First-principles data

Q: What does PET-MAD-S 1.6 (machine-learned potential) give for LiNaGeF6 [#149]?
A: The formation energy is -3.0 eV/atom.

Q: What does DFT (LDA) give for Os2Se5 [#12] (remark: doubtful)?
A: The density of states within about 0.2 eV of the Fermi level is 0.490 states/eV per atom.

Task: estimate the BEEF-vdW result for GaNbO4 [C2/m].
Answer: volume 13 Å³/atom
As measured, GaNbO4 (C2) has a volume of 12.59 Å³/atom (diffraction).

Task: estimate the DFT-r2SCAN result for Pb4HgS3Se2 [#160] (remark: without LO-TO splitting).
Answer: highest zone-center phonon 231 cm-1

Task: estimate the DFT (LDA) result for HfPtPdCu [#119] (remark: doubtful: it includes the strain energy of another functional's geometry).
Answer: formation energy -0.8 eV/atom

Q: What does DFT-PBEsol give for Hf3TaRh4 [#8]?
A: The bulk modulus is 194 GPa.

Q: What does DFT-r2SCAN give for Cd3HgS3Te [#8]?
A: The highest zone-centre vibration of the computed cell is 275.6 cm⁻¹.

Task: estimate the DFT-r2SCAN result for L12 Pt3Cu [#221].
Answer: density 18.68 g/cm³, mean distance to the nearest neighbour 2.732 Å, lattice constant a 3.864 Å and shortest distance from Pt to another atom 2.732 Å

Q: What does r²SCAN+D3(BJ)-ATM give for RbPtO6Cl [#149]?
A: The lowest optical phonon at the zone centre (negative if imaginary) is 69.29 cm⁻¹, the mean electronic relative permittivity is 4.240, the long-wavelength refractive index (mean over directions) is 2.059 and the birefringence (extraordinary less ordinary index) is -0.665.

Task: estimate the PET-OMAD-S (machine-learned potential) result for LuWN3 [#11].
Answer: lowest optical phonon at the zone centre (negative if imaginary) 79.25 cm⁻¹

Task: estimate the DFT-PBEsol result for In2Al5As5P2 [R3m] (remark: without LO-TO splitting).
Answer: highest zone-center phonon 390 cm-1

Q: What does BEEF-vdW give for Hf2PdTe6 [#148]?
A: The formation energy is -0.6 eV/atom.

Q: What does DFT-HSE06 give for Sr3SiO [#74]?
A: The formation energy is -1.4 eV/atom.

Q: What does vdW-DF-cx give for RuIr3 [#221]?
A: The density of states within about 0.2 eV of the Fermi level is 0.928 states/eV per atom, the mean Fermi velocity is 6.400 10⁵ m/s and the energy relative to the I4/mmm structure is -0.98 meV/atom.

Q: What does MACE-MPA-0+D3(BJ) (machine-learned potential) give for ScSBr [#12] (remark: without LO-TO splitting)?
A: The highest zone-center phonon is 340 cm-1.

Q: What does mBEEF give for YNiBi [#194]?
A: The volume is 22 Å³/atom.

Task: estimate the HSE06+BSE result for CsGaF4 [P4/mmm].
Answer: binding energy of the lowest direct exciton 1.491 eV, energy of the lowest bright exciton 6.778 eV and refractive index at 589 nm with excitons 1.561

Task: estimate the DFT-r2SCAN result for Al4SiO8 [#12].
Answer: theoretical band gap 5.5 eV
In experiments on Al4SiO8 (mullite, Pbam), the band gap is 7.7 eV (single crystal, electron energy loss).

Task: estimate the DFT-r2SCAN result for Ir3Pd [#166].
Answer: volume 14 Å³/atom

Q: What does MACE-MPA-0 (machine-learned potential) give for LaZrPd2Sb2 [#164]?
A: The volume is 23 Å³/atom.

Q: What does DFT-r2SCAN give for CdAl4As4S [#160] (biaxial ε∥ = -0.75%, (0001) plane)?
A: The energy relative to the unstrained cell is 1.361 meV/atom and the mean in-plane stress, positive in tension is -1.206 GPa.

Task: estimate the DFT-PBEsol result for CdMg6S7 [#160].
Answer: elastic Debye temperature 316.9 K

Q: What does MACE-MPA-0 (machine-learned potential) give for Bi4O7 [P-1]?
A: The volume is 16 Å³/atom.
When it is measured, the volume is 15.47 Å³/atom (diffraction).

Q: What does DFT-PBEsol give for W4MoAl [#123]?
A: The density of states within about 0.2 eV of the Fermi level is 1.002 states/eV per atom, the shear modulus (Hill average) is 86.53 GPa, the Young's modulus (Hill average) is 233.4 GPa, the elastic constant C11 is 395.1 GPa, the elastic constant C12 is 180.0 GPa and the elastic constant C13 is 215.1 GPa.

Task: estimate the optB88-vdW result for Li3MgLa2Pd4 [C222] (remark: doubtful).
Answer: energy of mixing from Mg2LaPd2 and Li2LaPd2 in the I4/mmm structure -9.878 meV/atom

Q: What does PET-OMat-S (machine-learned potential) give for Nb3Ru6Mn2Fe [Immm]?
A: The transverse speed of sound in a polycrystal is 2.989 km/s and the elastic Debye temperature is 404.9 K.

Task: estimate the vdW-DF-cx result for LaPtSbO6 [#149].
Answer: volume 14 Å³/atom

Q: What does DFT-r2SCAN give for Sn3Ge2C [#119] (uniaxial [001] strain of -2%)?
A: The mean transverse strain is 0.619 %.

Q: What does DFT-r2SCAN give for Pb2Hg2Zn3Te7 [#160] (remark: without LO-TO splitting)?
A: The highest zone-center phonon is 169 cm-1.

Q: What does rVV10 give for Sn2SiS2Se4 [#156] (at 3 GPa)?
A: The volume is 23 Å³/atom.

Q: What does PET-OMat-S (machine-learned potential) give for Ga7P3As2Sb2 [#160]?
A: The lowest optical phonon at the zone centre (negative if imaginary) is 31.41 cm⁻¹, the mean lattice thermal conductivity at 300 K is 11.39 W/(m K), the lattice thermal conductivity across the c axis at 300 K is 13.10 W/(m K), the lattice thermal conductivity along the c axis at 300 K is 7.977 W/(m K) and the mean lattice thermal conductivity at 300 K with a single isotope of each element is 11.59 W/(m K).

Task: estimate the HISS result for Ta5Co [#12].
Answer: theoretical band gap 0.0 eV